Calculated properties

Crystal  Symmetry  Case  Theory  Remark  Result  experiment
LaPtBiO6  P312  -  HSE06  -  electron effective mass 0.82 m_e  -
K2MgSnS4  I-42m  constrained to the K2MgGeS4 lattice  r²SCAN+D3(BJ)-ATM  -  lowest optical phonon at the zone centre (negative if imaginary) 100.0 cm⁻¹; mean electronic relative permittivity 4.338; long-wavelength refractive index (mean over directions) 2.083; birefringence (extraordinary less ordinary index) 0.136  -
B2 NiAl  Pm-3m  +2% uniaxial strain along [110]  EAM (force field)  -  lowest optical phonon at the zone centre (negative if imaginary) 312.6 cm⁻¹  -
BaCu2HfTe4  I222  -  HSE06  -  calculated band gap 1.89 eV  -
Nb3CN2  Amm2  -  HSE06  -  volume 11.5 Å³/atom  -
Ag2Zn  I4/mmm  +1.2% biaxial strain in the (100) plane  HSE12s  -  volume 16.9 Å³/atom  -
cubic BAs  F-43m  +2% uniaxial strain along [001]  GFN1-xTB (tight binding)  -  volume 13.2 Å³/atom  unstrained BAs (F-43m): volume = 13.63 Å³/atom (diffraction)
K4GaBr5  I4  -  r²SCAN0  -  calculated band gap 5.27 eV  -
Ta2Nb2As5P3  P1  -  HSE06  -  volume 17.1 Å³/atom  -
SnMoS3Te  P3m1  -  LDA  -  density of states within about 0.2 eV of the Fermi level 0.149 states/eV per atom  -
Cs2PdH2  I4/mmm  -  r²SCAN+SOC  -  volume 27.0 Å³/atom  -
PdSbAs  Pmn21  -  r2SCAN  -  calculated band gap 0.00 eV  -
LiTlC  F-43m  -  PET-OMat-S (machine-learned potential)  -  shear modulus (Hill average) 53.12 GPa; Young's modulus (Hill average) 127.5 GPa; elastic constant C11 173.9 GPa; elastic constant C12 19.56 GPa; elastic constant C44 41.20 GPa; Poisson's ratio (Hill average) 0.201  -
potassium bismuth disulfide  P-3m1  -  HSE06  -  volume 27.5 Å³/atom  KBiS2 (R-3m): volume = 27.18 Å³/atom (293 K, diffraction)
stannite Cu2CdGeSe4  I-42m  -1.2% biaxial strain in the (001) plane  PET-OMAD-S (machine-learned potential)  without LO-TO splitting  highest zone-center phonon 262 cm-1  unstrained Cu2CdGeSe4 (Pmn21): highest zone-centre phonon = 277 cm⁻¹ (powder, 295 K, micro-Raman)
Li2Ga  Cmcm  -  r2SCAN  without LO-TO splitting  highest zone-center phonon 422 cm-1  -
ordered Al0.25Ga0.75Se  C2  -  HSE06  without LO-TO splitting  highest zone-center phonon 387 cm-1  -
V3N  P6322  -  revTPSS  doubtful: it includes the strain energy of another functional's geometry  formation energy -0.69 eV/atom  -
Pb4HgS5  I4  -  HSE06  -  volume 25.8 Å³/atom  -
osmium(VIII) oxide  I-42m  at 2 gigapascals  r²SCAN+rVV10+SOC  -  volume 13.7 Å³/atom  OsO4 (C2) at ambient pressure: volume = 16.43 Å³/atom (diffraction)
In3AlAs2Sb2  Cmm2  -0.5% [010] uniaxial strain  PBEsol  -  lowest optical phonon at the zone centre (negative if imaginary) 40.10 cm⁻¹  -
BeMg4SSe4  R3m  -  PBEsol  -  calculated smallest direct gap 2.506 eV  -
MnVCo6In4  C2/m  -  BLYP  -  magnetic moment 0.52 μB/atom  -
YHf2N3  P-3m1  +1% [0001] uniaxial strain  WC  -  calculated band gap 0.00 eV  -